DFT results

HSEsol gives BiSeI in No. 62 a formation enthalpy of -0.46 eV/atom. Measurements on it find a formation enthalpy of -103 kJ/mol (at 298 K, by electromotive force measurements).